First-principles data

DFT (LDA) predicts that Co<sub>2</sub>Ni<sub>3</sub>Ag (space group P4/mmm) (+1.5% biaxial (001) strain at constant perpendicular cell length) has a DOS within ~0.2 eV of E<sub>F</sub> of 1.121 states/eV per atom, a degree of spin polarisation around E<sub>F</sub> of -73.02 % and a maximum spin magnetic moment on a single atom of 1.821 Bohr magnetons. DFT (r2SCAN) predicts that V<sub>5</sub>Cr (space group P4/mmm) (using the Ta<sub>5</sub>Cr cell parameters) (remark: doubtful) has a mean distance to the closest neighbouring atom of 2.763 Å and a first-shell ⟨d⟩ at the V site of 2.958 Å. HISS predicts that ZnWO<sub>4</sub> (space group I4<sub>1</sub>/a) has a calculated band gap E<sub>g</sub> of 4.41 eV. DFT (r2SCAN) gives Y<sub>2</sub>La<sub>4</sub>Pd<sub>3</sub>Pt<sub>3</sub> (space group I4/mmm) a V/N of 23.4 A^3/atom. PBEsol on HSE06 bands + SOC predicts that ordered Si<sub>0.5</sub>Ge<sub>0.5</sub> (space group Fmmm) (under biaxial strain of -0.5% in the (001) plane) has a μ<sub>n</sub> (directional avg., T = 300 K) of 6157 cm²/Vs, an average in-plane electron mobility at 300 K (strain plane) of 5256 cm²/Vs, a μ<sub>e</sub> at 300 K (⊥ strained plane) of 7958 cm²/Vs, a Tr(μ<sub>h</sub>)/3 at T = 300 K of 1392 cm²/Vs, a mean in-plane hole mobility at 300 K (plane of strain) of 1628 cm²/Vs and a hole mobility μ<sub>h</sub> normal to the plane of strain at 300 K of 920.5 cm²/Vs. CAM-B3LYP predicts that K<sub>5</sub>CuSb<sub>2</sub> (space group R-3m) has a calculated band gap E<sub>g</sub> of 3.80 eV. MACE-MPA-0 (machine-learned potential) predicts that K<sub>2</sub>MnCl<sub>4</sub>Br<sub>2</sub> (space group I4/mmm) (under biaxial strain of +2.4% in the (001) plane) has a V/N of 29.9 A^3/atom. DFT (PBEsol) predicts that Pd<sub>3</sub>Cu (space group I4/mmm) has a DOS within ~0.2 eV of E<sub>F</sub> of 1.343 states/eV per atom and an average electron speed at the Fermi level of 2.450 10⁵ m/s. AM05 gives Ti<sub>4</sub>C<sub>5</sub> (space group I4/m) (remark: doubtful: it includes the strain energy of another functional's geometry) a ΔH<sub>f</sub> of 0.01 eV per atom. PET-OMAD-S (machine-learned potential) gives In4Te3 (space group R-3m) (on the lattice of Bi4Te3) (remark: without LO-TO splitting) a highest optical phonon frequency at Γ of 107 cm^-1. DFT (PBEsol) predicts that AlNbO<sub>4</sub> (space group F-43m) has an isotropic shear modulus μ (Hill approximation) of 20.56 GPa, a Hill Young's modulus E<sub>H</sub> of 57.53 GPa, a C11 of 112.8 GPa, a C12 of 86.45 GPa and a C44 of 27.71 GPa. vdW-DF-cx predicts that Pt<sub>5</sub>In (space group P-62m) (under biaxial strain of -0.8% in the (0001) plane) has a calculated band gap E<sub>g</sub> of 0.00 eV. DFT (PBEsol) predicts that SrRu<sub>2</sub>O<sub>6</sub> (space group P-31m) (under biaxial strain of +0.8% in the (10-10) plane) (remark: without LO-TO splitting) has a highest optical phonon frequency at Γ of 648 cm^-1. Measurements on unstrained SrRu2O6 (layered hexagonal, Ru honeycomb, P-31m) find a highest zone-centre phonon of 632.5 cm⁻¹ (powder, 300 K, polarized Raman). hybrid DFT (HSE06) predicts that La2FeAlO6 (space group I4/m) (+3% biaxial strain in the (001) plane) (remark: not the ground state; doubtful: two programs disagree under PBEsol) has a total magnetic moment per atom of 0.50 Bohr magnetons per atom. PET-OMat-S+D3(BJ) (machine-learned potential) gives ZnCd3Te4 (space group P-43m) an average lattice thermal conductivity at 300 K of 3.884 W/m-K and an orientation-averaged phonon thermal conductivity at 300 K for isotopically pure material of 3.951 W/m-K. EAM (force field) predicts that AgAl<sub>5</sub> (space group P-3m1) (remark: without LO-TO splitting) has a highest optical phonon frequency at Γ of 298 cm^-1.